{"formula": "EuNpN3", "sg": "Imma, #74", "xc": "DFT-HSE06", "computed least direct gap [eV]": 0.47}
{"formula": "Fr2Li2SiO4", "sg": "P-1", "xc": "DFT-r2SCAN", "energy above hull [meV/atom]": 0.0, "density [g/cm³]": 6.03, "formation energy with spin-orbit coupling [eV/atom]": -2.320}
{"formula": "DyAlGe", "sg": "Cmcm, #63", "xc": "DFT-r2SCAN", "states at the Fermi level [per eV per atom]": 0.26}
{"formula": "HoMoB4", "sg": "Pbam, #55", "xc": "DFT-r2SCAN", "distance to the next valence band [eV]": 0.00}
{"formula": "SrHg2", "sg": "Imma, #74", "xc": "DFT-r2SCAN", "elastic constant (C44) [GPa]": 10.7, "elastic constant (C55) [GPa]": 17.5, "elastic constant (C66) [GPa]": 10.4}
{"formula": "Ba2SrTe3", "sg": "Immm, #71", "xc": "r2SCAN+rVV10", "mean Bader basin volume (Ba) [Å³]": 29.3, "mean Bader basin volume (Sr) [Å³]": 21.6, "mean Bader basin volume (Te) [Å³]": 55.6}
{"formula": "SbO(AsO4)", "sg": "C2/c, #15", "xc": "DFT-HSE06", "computed band gap [eV]": 4.00}
{"formula": "CoAsS", "sg": "Pca21, #29", "xc": "DFT-r2SCAN", "quadrupole coupling size (As) [MHz]": 187, "highest NQR line (As) [MHz]": 93.8, "field gradient Vzz (S) [×10²¹ V/m²]": 6.91, "field gradient's asymmetry (S)": 0.11, "quadrupole coupling size (S) [MHz]": 11.6, "highest NQR line (S) [MHz]": 5.81}
{"formula": "Cu2Au4GaSb", "sg": "R-3m, #166", "xc": "DFT-r2SCAN", "unscreened plasma energy of free electrons [eV]": 6.06, "least unscreened plasma energy over polarisations [eV]": 5.74, "lowest plasmon [eV]": 11.86, "plasmonic quality −ε1/ε2 at 633 nm": 0.84, "sunlight absorbed by an opaque piece [%]": 28, "daylight through a 10 nm film [%]": 23}
{"formula": "β-quartz GeO2", "sg": "P6222, #180", "xc": "DFT-r2SCAN", "volume [Å³/atom]": 16.3, "lab value": "GeO2 (P42/mnm): volume 9.23 Å³/atom (diffraction)"}
{"formula": "ScTa4Mn5", "sg": "P4/mmm, #123", "xc": "DFT-r2SCAN", "sizes of spin moments (with spin-orbit coupling, Sc) [μB]": 0.44, "net spin moment (with spin-orbit coupling) [μB per formula unit]": 5.13}
{"formula": "C18H12B2O4", "sg": "P21212, #18", "xc": "r2SCAN+rVV10", "volume [Å³/atom]": 9.7}
{"formula": "Ca2CuSn2", "sg": "C2/m, #12", "xc": "DFT-r2SCAN", "reflectance (450 nm) [%]": 51, "reflectance (550 nm) [%]": 49, "reflectance (633 nm) [%]": 52, "reflectance (650 nm) [%]": 51}
{"formula": "B2 ScCu", "sg": "Pm-3m, #221", "xc": "DFT-r2SCAN", "wavelength (dip in reflectance) [nm]": 470, "reflectance (dip in reflectance) [%]": 27}
{"formula": "C3H7ClN8", "sg": "P-1, #2", "xc": "r2SCAN+rVV10", "electron density of states mass [m_e]": 6.3, "effective density of conduction states at 300 K [per cm³]": 4e+20, "distance to the next conduction band [eV]": 0.29, "hole mass [m_e]": 34, "hole density of states mass [m_e]": 20, "effective density of valence states at 300 K [per cm³]": 2.3e+21}
{"formula": "Rb3Ca2MgCl9", "sg": "P-3m1, #164", "xc": "r2SCAN+rVV10", "quadrupole coupling size (Mg) [MHz]": 0.199, "highest NQR line (Mg) [MHz]": 0.060}
{"formula": "BaMn3Ti18O38", "sg": "P-1, #2", "xc": "r2SCAN+U shifted to the HSE06 gap", "refractive index at long wavelengths": 2.53, "electronic permittivity": 6.40, "refractive index at 589 nm": 2.20, "birefringence at long wavelengths": 0.288, "birefringence at 589 nm": 0.359, "onset of direct absorption at 1 per μm [eV]": 1.13}
{"formula": "TlPt(PO4)2", "sg": "R-3, #148", "xc": "DFT-r2SCAN", "nearest neighbours (P–O) [Å]": 1.52, "nearest neighbours (Pt–O) [Å]": 1.98, "nearest neighbours (Tl–O) [Å]": 2.85}
{"formula": "VO(PO4)", "sg": "C2/m, #12", "xc": "DFT-HSE06", "computed band gap [eV]": 3.35}
{"formula": "MgPd6Sb2", "sg": "P-62m, #189", "xc": "DFT-r2SCAN", "interband ε2 (3 eV)": 8.9, "interband ε2 (5 eV)": 7.2}
{"formula": "Pd2PtSn", "sg": "P4/mmm, #123", "xc": "DFT-r2SCAN", "nearest neighbours (Pd–Pd) [Å]": 2.82, "nearest neighbours (Pt–Sn) [Å]": 2.82}
{"formula": "Mg2MnAsO6", "sg": "P1, #1", "xc": "r2SCAN+U", "mean electron effective mass [m_e]": 5.20}
{"formula": "Hf3Ti3GaSb2", "sg": "P-62m, #189", "xc": "DFT-r2SCAN", "shear modulus [GPa]": 70.2, "Young's modulus [GPa]": 178, "Poisson ratio": 0.27, "density [g/cm³]": 9.41, "hydrostatic bulk modulus [GPa]": 128, "universal anisotropy index": 0.19}
{"formula": "AuF3", "sg": "P6122, #178", "xc": "r2SCAN+rVV10", "elastic constant (C11) [GPa]": 36.4, "elastic constant (C12) [GPa]": 20.7, "elastic constant (C13) [GPa]": 29.6, "elastic constant (C33) [GPa]": 78.7, "elastic constant (C44) [GPa]": 16.8}
{"formula": "Tl2PbBr2F2", "sg": "I4/mmm, #139", "xc": "r2SCAN+rVV10", "volume [Å³/atom]": 27.0}
{"formula": "PrSi", "sg": "Pnma, #62", "xc": "DFT-r2SCAN", "electrons per atom (filled shells, Pr 5d)": 2.3, "band centre from the Fermi level (filled shells, Pr 5d) [eV]": -1.79, "electrons per atom (filled shells, Si 3p)": 2.8, "band centre from the Fermi level (filled shells, Si 3p) [eV]": -2.64}
{"formula": "CaFe2PN", "sg": "Cmcm, #63", "xc": "r2SCAN with spin–orbit coupling", "orbital moments (spins along b, Fe) [μB]": 0.050, "orbital moments (spins along a, Fe) [μB]": 0.025}
{"formula": "Ag2Mg2TeO6", "sg": "C2/m, #12", "xc": "DFT-r2SCAN", "elastic constant (C44) [GPa]": 6.7, "elastic constant (C55) [GPa]": 5.5, "elastic constant (C66) [GPa]": 67.6, "elastic constant (C15) [GPa]": 1.0, "elastic constant (C25) [GPa]": 4.1, "elastic constant (C35) [GPa]": 18.4}
{"formula": "MnP2O7", "sg": "P-1, #2", "xc": "r2SCAN+U", "site moments (Mn) [μB]": 2.56}
{"formula": "Cu2SiS3", "sg": "Fdd2, #43", "xc": "DFT-r2SCAN", "shear modulus [GPa]": 38.8, "Young's modulus [GPa]": 102, "Poisson ratio": 0.31, "density [g/cm³]": 3.99, "hydrostatic bulk modulus [GPa]": 88.2, "universal anisotropy index": 0.71, "lab value": "Cu2SiS3 (tetragonal): density 3.63 g/cm³ (300 K, low-temperature allotrope)"}
{"formula": "HfNbMo6", "sg": "Amm2, #38", "xc": "DFT-r2SCAN", "remark": "metallic, and in good metals electrons carry most of the heat", "bulk over shear modulus": 2.54, "longitudinal sound speed [km/s]": 5.76, "transverse sound speed [km/s]": 2.93, "mean sound speed [km/s]": 3.28, "Debye temperature [K]": 384, "minimum lattice thermal conductivity [W/(m K)]": 1.0}
{"formula": "Y2GeCl2", "sg": "P-3m1, #164", "xc": "r2SCAN+rVV10", "distance to the next valence band [eV]": 0.00}